Simulation summary

We ran DFT-PBE on Al2Ga3N6Sc (Cm, monoclinic) (ε_[100] = +1.5%, uniaxial) and found that its longest distance from Ga to its first shell of neighbours is 2.024 Å and its mean transverse strain is -0.393 %.
We ran SCAN on scandium orthotantalate (Cmc2_1, orthorhombic) (remark: doubtful: it includes the strain energy of another functional's geometry) and found that its formation energy is -3.38 eV/atom.
When ErSe2Tl (R-3m, rhombohedral) is calculated with DFT-PBEsol, the volume is 27.3 Å³/atom.
We ran DFT (LDA) on O8Ti3Zr (Cm, monoclinic) (biaxial ε_∥ = +1.6%, (100) plane) (remark: doubtful) and found that its hole mass (harmonic mean over directions) is 4.918 m_e.
We ran PBE+U on zircon-type praseodymium vanadate and found that its lattice constant a is 7.484 Å and its lattice constant c is 6.537 Å. Experiment gives it a = 7.367, c = 6.468 Å (zircon).
When indium mononitride is calculated with PET-OMAD-S+D3(BJ) (machine-learned potential), the volume is 15.2 Å³/atom. In the lab, InN (P63mc) shows a volume of 15.39 Å³/atom (diffraction).
We ran PBE+D3 on HgInO2 (P4mm, tetragonal) (lattice parameters set to AuInO2 values) and found that its density of states within about 0.2 eV of the Fermi level is 0.352 states/eV per atom.
We ran rVV10 on CdPbSe2 (P4mm, tetragonal) (under an applied pressure of 1 GPa) and found that its density of states within about 0.2 eV of the Fermi level is 0.187 states/eV per atom and its mean Fermi velocity is 5.040 10⁵ m/s.
We ran DFT (r2SCAN) on Bi2CaPd4Zr (R-3m, rhombohedral) and found that its density of states within about 0.2 eV of the Fermi level is 0.225 states/eV per atom.
We ran DFT (LDA) on Al2C2NbTi3 (P-3m1, trigonal) (P-3m1 ordering, 0% unlike pairs) and found that its density is 4.837 g/cm³, its mean distance to the nearest neighbour is 2.281 Å, its lattice constant a is 3.029 Å and its lattice constant c is 27.17 Å.
When body-centered cubic metallic silver is calculated with RPBE, the volume is 19.0 Å³/atom. In the lab, Ag (Fm-3m) shows a volume of 17.05 Å³/atom (293 K, diffraction).
When Ge2SiSn (P3m1, trigonal) (P3m1 ordering, 25% unlike pairs) is calculated with DFT (r2SCAN) (remark: doubtful: it includes the strain energy of another functional's geometry), the energy relative to the P31m order is 1.837 meV/atom.
We ran DFT-PBEsol on AlSe3Y (R-3c, rhombohedral) and found that its volume is 22.3 Å³/atom.
When CdLi3 (Fm-3m, cubic) (ε_[111] = -1.5%, uniaxial) is calculated with DFT-PBEsol (remark: doubtful: the k-mesh, or the interpolation on it, may be too coarse), the density of states within about 0.2 eV of the Fermi level is 0.443 states/eV per atom and the mean Fermi velocity is 7.807 10⁵ m/s.
When orthorhombic tridymite (silicon(IV) oxide) (C222_1, orthorhombic) is calculated with hybrid DFT (HSE06), the calculated smallest direct gap is 7.312 eV. Experimentally, SiO2 (P42/mnm) has an optical gap of 8.75 eV (single crystal, 290 K, optical absorption threshold).
We ran DFT-PBEsol on a two-dimensional structure of tantalum disulphide (ε_biax = +4% in plane) and found that its work function is 6.07 eV.
When CGeSnV (P3m1, trigonal) is calculated with AM05 (remark: not the ground state), the density of states within about 0.2 eV of the Fermi level is 0.639 states/eV per atom, the mean Fermi velocity is 2.841 10⁵ m/s, the spin polarisation near the Fermi level is -12.98 % and the largest spin moment on one atom is 1.073 μB.
When Co2IrNi (P-6m2, hexagonal) (lattice parameters set to FeCo2Ni values) is calculated with DFT (r2SCAN), the density of states within about 0.2 eV of the Fermi level is 0.830 states/eV per atom, the mean Fermi velocity is 3.643 10⁵ m/s, the spin polarisation near the Fermi level is -46.69 % and the largest spin moment on one atom is 1.898 μB.
We ran DFT (r2SCAN) on CGePb2 (P-4m2, tetragonal) and found that its lowest optical phonon at the zone centre (negative if imaginary) is 46.62 cm⁻¹.
We ran DFT (LDA) on ZrSeTe (P-6m2) (+2% uniaxial strain along [11-20], other dimensions held) and found that its calculated band gap is 0.00 eV.
We ran HSE06@PBE on CsF3Tl (Fm-3m, cubic) (biaxial ε_∥ = -2%, (001) plane) and found that its calculated band gap is 2.52 eV.
We ran DFT-PBEsol on a two-dimensional structure of Bi2BrCl4I (ε_biax = +1.5% in plane) (remark: doubtful) and found that its ionization potential is 7.31 eV.
When a sheet of Bi2Sc2SeTe5 is calculated with hybrid DFT (HSE06) (remark: doubtful), the ionization potential is 5.54 eV.
We ran DFT-PBEsol on Ce2O6PbSr (R3, rhombohedral) (biaxial ε_∥ = -1%, (11-20) plane) and found that its strain normal to the (11-20) plane is 0.954 %.